Calculated properties

orthorhombic InScAl₂O₆ [Imm2] | mBJ | conduction-band effective mass 0.60 m_e
rhombohedral SnGeSi₆ [R3m], (0001) biaxial strain, ε_∥ = +3.6%, ε_⊥ = 0 | DFT-PBE | mean nearest-neighbour distance 2.459 Å | shortest center-to-vertex distance in the Ge coordination polyhedron 2.513 Å | distance from Ge to its farthest first-shell neighbor 2.618 Å
orthorhombic Li₂PbO₂ [P2₁2₁2₁] | DFT-PBEsol | isotropic aggregate V_S 1.835 km/s | θ_D from elastic constants 256.8 K
ζ′-Au₅Sn | DFT-PBE | V/N 18.9 Å3/atom [lab value: volume 17.88 Å³/atom (diffraction)]
cubic perovskite CsCdF₃ | DFT-HSE06 | calculated minimum direct band gap 6.643 eV
cubic CsKS [F-43m] | DFT (LDA) (remark: doubtful) | orientationally averaged effective hole mass (harmonic average) 1.938 m_e
WMoS₄, 2D slab, +4% in-plane biaxial strain | DFT-HSE06 | calculated band gap 1.52 eV
KScTi2O6 [Amm2] | DFT-PBEsol | mass density 3.930 g/cm^3 | mean nearest-neighbour distance 1.956 Å | unit-cell parameter a 7.619 Å | b 5.404 Å | cell parameter along the c axis 5.661 Å | mean distance d_avg of the 6 nearest atoms from the Ti site 1.963 Å
Ni2GeSi [Pmc21], +6.75% shear strain between [010] and [001] | DFT-PBE | average DOS within approximately ±0.2 eV of the Fermi level 0.312 states/eV per atom | strain energy 21.06 meV atom⁻¹ | τ 7.619 GPa
hexagonal Ir₂Cu₃Al₃ [P-6m2] | DFT-r2SCAN (remark: doubtful: it includes the strain energy of another functional's geometry) | E_form -0.37 eV atom⁻¹
ScPb2NbO6 [Pmm2], +0.5% uniaxial strain along [010] | MACE-MPA-0+D3(BJ) (machine-learned potential) | strain energy 0.184 meV atom⁻¹ | uniaxial stress (+ tensile, − compressive) 0.834 GPa
hexagonal HgLi₅ [P-6m2] | DFT-PBEsol | V/N 20.1 Å3/atom
monoclinic Mo₄SeTe₇ [Pm], (001) biaxial strain, ε_∥ = +3%, ε_⊥ = 0 | GLLB-SC | orientationally averaged effective hole mass (harmonic average) 1.532 m_e
cubic RuGe [Pm-3m] | DFT-PBEsol | G_VRH 83.53 GPa | Hill-averaged Young's modulus 224.2 GPa | elastic stiffness coefficient c11 434.2 GPa | elastic stiffness coefficient c12 137.5 GPa | elastic stiffness coefficient c44 55.73 GPa | ν_VRH 0.342
tetragonal Sr₃Ru₂O₇ | DFT-PBE | average DOS within approximately ±0.4 eV of the Fermi level 0.387 states/eV per atom | spin polarisation in the vicinity of the Fermi level -28.69 % | largest single-site spin moment (m_max) 1.072 Bohr magnetons
γ-CuI | DFT (LDA) | conduction-band effective mass 0.13 m_e [lab value: electron mass 0.3 m_e (from emission band temperature shift, exciton-electron collision emission)]
hexagonal HfTiWC [P-6m2] | MACE-MPA-0 (machine-learned potential) | V/N 15.0 Å3/atom
trigonal Cd₄SSe₂Te [P3m1], ordered, space group P3m1, 10% unlike pairs | PW91 (remark: doubtful: it includes the strain energy of another functional's geometry) | E_form -0.55 eV atom⁻¹
monoclinic TiNbMo₂ [P2/m] | SevenNet-l3i5 (machine-learned potential) | bulk elastic modulus 178 GPa
tetragonal CaBaZr₂O₆ [P4mm] | DFT (LDA) | V/N 14.0 Å3/atom
rhombohedral ScAlO₃ [R-3] | DFT-r2SCAN | E_form -3.52 eV atom⁻¹
AgIn5Te8 [C2], at 2 GPa | DFT-PBEsol (remark: doubtful: the gap is so narrow that the bands may be crossed or inverted) | calculated minimum direct band gap 0.096 eV [lab value: AgIn5Te8 (alloy, I-42m) at ambient pressure: band gap 0.99 eV (UV-vis absorption)]
NaScI₄, 2D slab | DFT-PBEsol | ionisation energy 6.09 eV
InGaSe₂, 2D slab, +2.25% in-plane biaxial strain | DFT-PBEsol (remark: doubtful) | ionisation energy 5.92 eV
cubic ZnY₂Se₄ [Fd-3m] | WC (remark: doubtful: it includes the strain energy of another functional's geometry) | E_form -1.55 eV atom⁻¹
21R-SiC [R3m], +4.5% shear strain between [0001] and [1-100] | DFT-PBEsol | mean nearest-neighbour distance 1.875 Å | shortest center-to-vertex distance in the Si coordination polyhedron 1.872 Å | distance from Si to its farthest first-shell neighbor 1.906 Å
orthorhombic Mo₃ReS₈ [Pmm2], biaxially strained by +1.6% in the (010) plane | DFT (LDA) | average DOS within approximately ±0.4 eV of the Fermi level 0.339 states/eV per atom
HfZrN2 [P4/mmm] | SevenNet-l3i5 (machine-learned potential) | bulk elastic modulus 255 GPa
trigonal KTlI₂ [P-3m1] | DFT-PBE | orientationally averaged effective hole mass (harmonic average) 1.227 m_e | G_VRH 5.39 GPa | Hill-averaged Young's modulus 14.12 GPa | elastic stiffness coefficient c11 16.81 GPa | elastic stiffness coefficient c12 9.70 GPa
hexagonal MoSn₂ [P6₂22] | DFT-PBEsol | V/N 19.1 Å3/atom
trigonal Hf₃SnS₈ [P-3m1], (0001) biaxial strain, ε_∥ = +3%, ε_⊥ = 0 | PBE+D3(BJ) | orientationally averaged effective hole mass (harmonic average) 0.772 m_e | average in-plane stress (tensile positive) 4.528 GPa
NbAl3 [Cmmm] | DFT-PBEsol (remark: without LO-TO splitting) | highest optical phonon frequency at Γ 355 cm^-1